First-principles data

PbMg2SSe2 [No. 164] / PET-OMAD-S (machine-learned potential) / Hill shear modulus 34.80 GPa / Young's modulus E in the Hill approximation 87.72 GPa / elastic tensor component C11 98.86 GPa / elastic tensor component C12 38.97 GPa / elastic tensor component C13 40.66 GPa / elastic tensor component C33 112.2 GPa
Sn4Ge2Se3Te3 [No. 10] / LDA / Hill shear modulus 37.64 GPa / Young's modulus E in the Hill approximation 92.28 GPa / polycrystalline Poisson's ratio ν (Hill average) 0.226 / polycrystalline P-wave velocity 4.053 km s⁻¹ / transverse sound velocity vt of the polycrystalline aggregate 2.412 km s⁻¹ / elastic-constant Debye temperature TD 266.6 K
Pb2HfTiO6 [No. 99] / SevenNet-0 (machine-learned potential) / Hill shear modulus 42.98 GPa / Young's modulus E in the Hill approximation 112.8 GPa / total energy with respect to the Imm2 structure -11.26 meV per atom
K3BaSe2Cl [No. 123] / PET-OMat-S (machine-learned potential) / Hill shear modulus 6.82 GPa / Young's modulus E in the Hill approximation 18.22 GPa / elastic tensor component C11 41.57 GPa / elastic tensor component C12 7.62 GPa / elastic tensor component C13 4.60 GPa / elastic tensor component C33 49.02 GPa
La2AlRuO6 [P4/mmm] / PET-OMat-S (machine-learned potential) / Hill shear modulus 59.51 GPa / Young's modulus E in the Hill approximation 161.3 GPa / elastic tensor component C11 314.5 GPa / elastic tensor component C12 157.8 GPa / elastic tensor component C13 91.23 GPa / elastic tensor component C33 361.1 GPa
orthorhombic CaCl2 [Pnnm] / LDA / Hill shear modulus 10.61 GPa / Young's modulus E in the Hill approximation 28.94 GPa / polycrystalline Poisson's ratio ν (Hill average) 0.363 / polycrystalline P-wave velocity 4.527 km s⁻¹ / transverse sound velocity vt of the polycrystalline aggregate 2.097 km s⁻¹
L12 Fe3Ni [No. 221] / MACE-MPA-0 (machine-learned potential) / Hill shear modulus 46.36 GPa / Young's modulus E in the Hill approximation 124.5 GPa / elastic tensor component C11 152.1 GPa / elastic tensor component C12 121.2 GPa / elastic tensor component C44 92.70 GPa / polycrystalline Poisson's ratio ν (Hill average) 0.342
PbTiO2Se [No. 123] / MACE-MPA-0+D3(BJ) (machine-learned potential) / Hill shear modulus 54.75 GPa / Young's modulus E in the Hill approximation 140.6 GPa / elastic tensor component C11 240.9 GPa / elastic tensor component C12 118.4 GPa / elastic tensor component C13 30.12 GPa / elastic tensor component C33 176.3 GPa
Pd / PET-MAD-S 1.6 (machine-learned potential) / Hill shear modulus 38.99 GPa / Young's modulus E in the Hill approximation 108.9 GPa / elastic tensor component C11 199.1 GPa / elastic tensor component C12 162.1 GPa / elastic tensor component C44 63.90 GPa / polycrystalline Poisson's ratio ν (Hill average) 0.396; vs experiment: shear modulus 44.1 GPa (polycrystal, 293 K), Young's modulus 121 GPa (fcc, 293 K, dynamic), C11 226.1 GPa (single crystal, 300 K), C12 176 GPa (fcc, 298 K), C44 71.73 GPa (fcc, single crystal, 300 K, adiabatic), Poisson's ratio 0.39 (polycrystal, 295 K)
CuCdS2 [No. 12] / PET-OMAD-S (machine-learned potential) / Hill shear modulus 17.27 GPa / Young's modulus E in the Hill approximation 47.08 GPa / polycrystalline Poisson's ratio ν (Hill average) 0.363 / polycrystalline P-wave velocity 3.874 km s⁻¹ / transverse sound velocity vt of the polycrystalline aggregate 1.795 km s⁻¹ / elastic-constant Debye temperature TD 227.2 K
body-centered cubic Ta / MACE-MPA-0 (machine-learned potential) / Hill shear modulus 34.27 GPa / Young's modulus E in the Hill approximation 97.33 GPa / elastic tensor component C11 240.5 GPa / elastic tensor component C12 183.9 GPa / elastic tensor component C44 38.95 GPa / polycrystalline Poisson's ratio ν (Hill average) 0.420; vs experiment: shear modulus 69.2 GPa (bcc, polycrystal, 298 K), Young's modulus 186 GPa (wire), C11 261 GPa (bcc), C12 161 GPa (bcc, single crystal, 298 K), C44 82.5 GPa (single crystal, 293 K, adiabatic), Poisson's ratio 0.35 (bcc, soft annealed)
Fe2Ni [Fm-3m] / MACE-MPA-0 (machine-learned potential) / Hill shear modulus 15.91 GPa / Young's modulus E in the Hill approximation 45.69 GPa / elastic tensor component C11 148.6 GPa / elastic tensor component C12 104.0 GPa / elastic tensor component C44 12.66 GPa / polycrystalline Poisson's ratio ν (Hill average) 0.436
RbCl [No. 225], in the KCl lattice / PBEsol / Hill shear modulus 10.08 GPa / Young's modulus E in the Hill approximation 27.56 GPa / elastic tensor component C11 84.60 GPa / elastic tensor component C12 9.65 GPa / elastic tensor component C44 2.35 GPa; vs experiment: unstrained RbCl (cubic, Fm-3m): Young's modulus 21 GPa (polycrystal, 293 K); unstrained RbCl (rock salt, Fm-3m): shear modulus 7.69 GPa (300 K, Hill average of single-crystal elastic constants, resonance)
SnPtS2Se2 [No. 12] / rVV10 / Hill shear modulus 21.19 GPa / Young's modulus E in the Hill approximation 53.53 GPa / polycrystalline Poisson's ratio ν (Hill average) 0.263
Hg2Zn2S3Se [No. 156] / Stillinger-Weber (force field) / Hill shear modulus 26.65 GPa / Young's modulus E in the Hill approximation 71.68 GPa / elastic tensor component C11 111.9 GPa / elastic tensor component C12 58.85 GPa / elastic tensor component C13 56.65 GPa / elastic tensor component C33 124.0 GPa
W3Ta5 [No. 10] / PET-MAD-S 1.6 (machine-learned potential) / Hill shear modulus 55.63 GPa / Young's modulus E in the Hill approximation 150.5 GPa / polycrystalline Poisson's ratio ν (Hill average) 0.352 / polycrystalline P-wave velocity 3.722 km s⁻¹ / transverse sound velocity vt of the polycrystalline aggregate 1.776 km s⁻¹ / elastic-constant Debye temperature TD 230.7 K
PbS [No. 225], in the PbSe lattice / PET-OMat-S (machine-learned potential) / Hill shear modulus 22.10 GPa / Young's modulus E in the Hill approximation 52.84 GPa / elastic tensor component C11 68.83 GPa / elastic tensor component C12 8.95 GPa / elastic tensor component C44 18.01 GPa / polycrystalline Poisson's ratio ν (Hill average) 0.195; vs experiment: unstrained PbS (Fm-3m): Young's modulus 70.4 GPa (ultrasonic pulse echo), C44 25 GPa (single crystal), Poisson's ratio 0.28 (300 K, ultrasonic pulse-echo); unstrained PbS (cubic, Fm-3m): shear modulus 33 GPa (293 K, polycrystal average from single-crystal data), C12 29.8 GPa; unstrained PbS (galena, Fm-3m): C11 127 GPa (single crystal, 298 K)
InBNP [No. 156] / PET-OMat-S (machine-learned potential) / Hill shear modulus 58.95 GPa / Young's modulus E in the Hill approximation 152.4 GPa / elastic tensor component C11 221.9 GPa / elastic tensor component C12 60.89 GPa / elastic tensor component C13 58.91 GPa / elastic tensor component C33 310.5 GPa
CuCo3 [R-3m] / SevenNet-0 (machine-learned potential) / Hill shear modulus 42.70 GPa / Young's modulus E in the Hill approximation 118.8 GPa / elastic tensor component C11 349.1 GPa / elastic tensor component C12 176.5 GPa / elastic tensor component C13 103.7 GPa / elastic tensor component C33 231.9 GPa
HfCo6Ge4Si2 [No. 187] / MACE-MPA-0 (machine-learned potential) / Hill shear modulus 93.14 GPa / Young's modulus E in the Hill approximation 238.9 GPa / elastic tensor component C11 294.8 GPa / elastic tensor component C12 110.9 GPa / elastic tensor component C13 104.1 GPa / elastic tensor component C33 442.3 GPa
NbZn3 [No. 221], in the VZn3 lattice / SevenNet-0 (machine-learned potential) / Hill shear modulus 55.14 GPa / Young's modulus E in the Hill approximation 150.9 GPa / elastic tensor component C11 262.0 GPa / elastic tensor component C12 156.2 GPa / elastic tensor component C44 56.68 GPa / polycrystalline Poisson's ratio ν (Hill average) 0.369
alpha-Si3N4 / PBEsol / Hill shear modulus 130.4 GPa / Young's modulus E in the Hill approximation 328.4 GPa / elastic tensor component C11 403.3 GPa / elastic tensor component C12 144.4 GPa / elastic tensor component C13 127.2 GPa; vs experiment: Young's modulus 310 GPa (α, ceramic); Si3N4 (phase not stated): shear modulus 121 GPa (ceramic, 298 K, extrapolated to zero porosity)
Li2CrF6 [P42/mnm] / MACE-MPA-0 (machine-learned potential) / Hill shear modulus 29.47 GPa / Young's modulus E in the Hill approximation 73.58 GPa / elastic tensor component C11 78.52 GPa / elastic tensor component C12 37.58 GPa / elastic tensor component C13 23.34 GPa / elastic tensor component C33 114.9 GPa
MoCoSi4 [No. 166] / MACE-MPA-0 (machine-learned potential) / Hill shear modulus 75.45 GPa / Young's modulus E in the Hill approximation 192.7 GPa / elastic tensor component C11 213.8 GPa / elastic tensor component C12 119.8 GPa / elastic tensor component C13 87.63 GPa / elastic tensor component C33 280.9 GPa